DFT results

InAl2Ga2P3As2 in Cm / OFR2 (remark: doubtful: it includes the strain energy of another functional's geometry) / enthalpy of formation -0.47 eV/atom
In5GaSb6 in C222 / r2SCAN meta-GGA / unit-cell parameter a 6.487 Å / b 19.45 Å / c 6.490 Å / crystal density 5.576 g cm⁻³ / average nearest-neighbour interatomic distance 2.771 Å / d_min(Sb–first shell) 2.688 Å
Na2FeRuSe6 in R-3 / r2SCAN meta-GGA / density of states within about 0.2 eV of the Fermi energy 0.639 states/eV per atom / near-EF spin polarization 6.91 % / largest atomic spin magnetic moment 2.899 Bohr magnetons
ordered Ta1.5Nb0.5O5 in Cm, -0.8% (001) biaxial strain / DFT (PBEsol) / total energy per atom referenced to zero strain 2.857 meV/atom / average in-plane stress (tensile positive) -3.648 GPa
B3N2P in Fmm2 / vdW-DF / theoretical minimum vertical band gap 0.866 eV
Pb2AgCuS2F2 in P-4m2 / DFT (PBEsol) / average electron effective mass 0.80 m_0
CaCd3Se2Te2 in P3m1 / DFT (PBEsol) / enthalpy of formation -0.66 eV/atom
YCuTe2 in C2/m / SCAN / average electron effective mass 0.52 m_0
K2UF6 in P-62m / DFT (PBEsol) / total magnetic moment per atom 0.22 Bohr magnetons per atom
Sn5S3SeTe in R3m / r2SCAN meta-GGA / enthalpy of formation -0.36 eV/atom
Hf8NiCu3 in P4/mmm / PET-OMat-S (machine-learned potential) (remark: without LO-TO splitting) / maximum zone-center phonon frequency (no LO-TO splitting) 159 cm-1
ThFe2Si2 in I4/mmm, under uniaxial strain of -1.2% in the [100] direction / PET-OMat-S (machine-learned potential) / total energy per atom referenced to zero strain 1.469 meV/atom / applied uniaxial stress (σ > 0 for tension) -2.408 GPa
Ca5Mg4Al in P4/mmm / PET-OMAD-S (machine-learned potential) / C44 27.92 GPa / polycrystalline Poisson's ratio ν (Hill average) 0.260 / speed of sound (longitudinal, polycrystalline) 5.114 km s⁻¹ / transverse acoustic velocity vT in polycrystalline form 2.911 km s⁻¹ / Debye temperature ΘD from the average sound velocity 314.0 K
BaHgGe in P63/mmc / SG4 (remark: doubtful) / density of states within about 0.2 eV of the Fermi energy 0.184 states/eV per atom
Hf3Zr3PdSb2 in P-62m, +4.5% (0001) biaxial strain / OFR2 / density of states within about 0.2 eV of the Fermi energy 0.551 states/eV per atom / total energy per atom referenced to zero strain 57.87 meV/atom / average in-plane stress (tensile positive) 9.396 GPa
Zr3Co4Ge2Si2 in Immm / HSE06 hybrid DFT / V/N 14.2 A^3/atom
Li2CuSbS4 in Pc, +2% (001) biaxial strain / CHGNet 0.3.0 (machine-learned potential) / V/N 21.6 A^3/atom
CuInS2 in Fdd2, ordered, space group I-4 / DFT (PBEsol) (remark: doubtful: it relaxed to a cell whose proportions differ from the given one's by over 8%) / V/N 20.8 A^3/atom [experimental value: CuInS2 (I-42d): volume 21.22 Å³/atom (diffraction)]
Pd9AgBi2 in P4/mmm, under 6 GPa pressure / DFT (PBEsol) / density of states within about 0.4 eV of the Fermi energy 0.622 states/eV per atom
Ba2Zn7Ga in P-4m2 / DFT (PBEsol) / enthalpy of formation -0.20 eV/atom
MgZnS2 in Pmc21 / r2SCAN meta-GGA / average electron effective mass 0.24 m_0
BaMg2P2O8 in P-3, -3% biaxial (0001) strain at constant perpendicular cell length / DFT (PBEsol) / total energy per atom referenced to zero strain 16.62 meV/atom / average in-plane stress (tensile positive) -5.765 GPa
C28H16S2 in P21/c, under 3 GPa pressure / PET-OMAD-S+D3(BJ) (machine-learned potential) / lowest zone-center optical phonon frequency (negative if imaginary) 26.15 cm-1
Sr3CdO4 in Pm-3m / HSE06 hybrid DFT / theoretical minimum vertical band gap 2.091 eV